## WMo₂O₈, neutral O vacancy (VO) (2-fold site) in a sheet, 33-atom supercell
DFT-PBEsol results
remark: doubtful
vacuum work function: 5.97 eV

## Fe₄Pt₃Ni (space group P4/mmm, No. 123), (110)-oriented surface, 9.4-Å-thick slab
DFT-PBEsol results
density of states within about 0.2 eV of the Fermi energy: 0.834 states/eV per atom
spin polarisation near the Fermi level: -53.29 %
largest local magnetic moment (spin contribution): 3.131 μ_B

## EuH₂ (space group Pnma, No. 62), (001)-oriented surface, 6.9-Å-thick slab
hybrid DFT (HSE06) results
theoretical bandgap energy: 1.57 eV
experiment: bulk EuH2 (Pnma): band gap 1.85 eV (optical absorption)

## LaCu₂Zn₄ (space group I4/mmm, No. 139), substitutional Y impurity at the La site (YLa), 1 out of 4
DFT (r2SCAN) results
density of states within about 0.4 eV of the Fermi energy: 0.294 states/eV per atom

## LaSnO (space group P4/nmm), (100) surface, 10.1 Å film
MS-PBEl results
remark: doubtful
vacuum work function: 2.64 eV

## Mg₄ZrNb₃N₈ (space group R3̄m, No. 166), neutral N self-interstitial (Nᵢ), 32-atom supercell
hybrid DFT (HSE06) results
density of states within about 0.4 eV of the Fermi energy: 0.200 states/eV per atom

## NaCaClBr₂ (space group Cmcm, No. 63), neutral Na on the Ca site (NaCa), 30-atom supercell
DFT (r2SCAN) results
average outward breathing displacement of the defect's nearest neighbours: 0.093 Å
largest displacement of a host atom: 0.130 Å

## Pt₂Ag₃ (space group I4/mmm, No. 139), (101)-oriented surface, 11.0-Å-thick slab
HSE12 results
vacuum work function: 4.69 eV

## TiVFeCo (space group F4̄3m, No. 216), substitutional Nb impurity at the Ti site (Nb_{Ti}), 1 out of 8
DFT (r2SCAN) results
remark: doubtful
substitution energy E_sub: 0.72 eV

## GdSI (space group Pmmn, No. 59), sheet, 1L
HSEsol results
hole conductivity effective mass (directional harmonic mean): 0.430 m0
largest local magnetic moment (spin contribution): 7.017 μ_B

## LiGaSi2O6 (space group C2/c), (001) surface, 7.4 Å film
DFT (r2SCAN) results
EA: 3.71 eV

## CrCuAl₂ (space group P4/mmm, No. 123)
r²SCAN+rVV10 results
density of states within about 0.4 eV of the Fermi energy: 0.458 states/eV per atom
spin polarisation near the Fermi level: 15.13 %
largest local magnetic moment (spin contribution): 2.625 μ_B

## RhNiCu₄ (space group P4/mmm, No. 123)
DFT (r2SCAN) results
C33: 207.4 GPa
C44: 108.5 GPa
Poisson's ratio νH in the Hill approximation: 0.353
longitudinal sound speed in the polycrystalline material: 5.255 km s⁻¹
polycrystalline shear wave velocity: 2.504 km s⁻¹
ΘD (elastic): 368.8 K

## Ti₂MoAu (space group P4/mmm, No. 123)
r²SCAN+SOC results
V/N: 16.2 Å^3/atom

## Nb₂CSSe (space group P3m1, No. 156)
rVV10 results
density of states within about 0.2 eV of the Fermi energy: 0.246 states/eV per atom

## GaAl₂P₃ (space group P3m1, No. 156)
hybrid DFT (HSE06) results
theoretical largest eigenvalue gap in the neighborhood of the Fermi level: 2.366 eV
theoretical E_LUMO − E_HOMO: 2.366 eV

## HfZr2O (space group C2)
DFT-PBEsol results
density of states within about 0.4 eV of the Fermi energy: 0.648 states/eV per atom
mixing energy relative to Zr₃O and Hf₃O in the P6322 structure: 1.070 meV per atom

## PdSeS (space group P3m1, No. 156), sheet, N = 2 layers
r²SCAN-L results
density of states within about 0.2 eV of the Fermi energy: 0.316 states/eV per atom

## LaCuIn₂ (space group Cmcm, No. 63), (100)-oriented surface, 9.0-Å-thick slab
DFT (r2SCAN) results
mean NN distance: 2.824 Å
vertical distance between the film's topmost and bottommost nuclei: 7.171 Å
shortest nearest-neighbor distance: 2.724 Å

## BaAu₂SiSe₄ (space group I222, No. 23), (001)-oriented surface, 12.4-Å-thick slab
DFT (r2SCAN) results
EA: 3.65 eV

## Ti₅Te₄ (space group I4/m, No. 87), substitutional Hf impurity at the Ti site (HfTi) (7-fold site), 1 out of 15
hybrid DFT (HSE06) results
remark: doubtful: it includes the strain energy of another functional's geometry
substitution energy E_sub: 0.14 eV

## Sc₄CNO₂ (space group I4/mmm, No. 139), (100)-oriented surface, 11.2-Å-thick slab
hybrid DFT (HSE06) results
theoretical bandgap energy: 0.00 eV

## V₂Sn (space group I4/mmm, No. 139), (110)-oriented surface, 9.1-Å-thick slab
hybrid DFT (HSE06) results
vacuum work function: 4.42 eV

## PdTl₂Cl₆ (space group Fm3̄m, No. 225)
DFT (r2SCAN) results
formation energy: -0.93 eV atom⁻¹